Calculated properties

According to WC, tetragonal Sc₂Cu₂GeSiSb₂ (P4̄m2) has a D(E) averaged from about 0.2 eV below to about 0.2 eV above E_F of 0.454 states/eV per atom.
At the GGA-PBEsol level, cubic RhCu₇ (Fm3̄m) (ε_biax = +1% in the (001) plane) shows a volume per atom of 12 A^3/atom.
According to PET-MAD-S 1.6 (machine-learned potential), rhombohedral CuInTe₂ (R3m) has a Debye temperature Θ_D from the average sound velocity of 186.3 K. Measurements on CuInTe2 (I-42d) find a Debye temperature of 197.5 K (polycrystal, from elastic constants, pulse-echo overlap sound velocities).
At the PET-OMat-S (machine-learned potential) level, trigonal Ba₃SrGe₂O₆ (P3̄m1) ((101̄0) biaxial strain, ε_∥ = +2%, ε_⊥ = 0) shows a strain energy E_s of 5.737 meV per atom and a half-trace of the in-plane stress tensor (compression negative) of 2.363 GPa.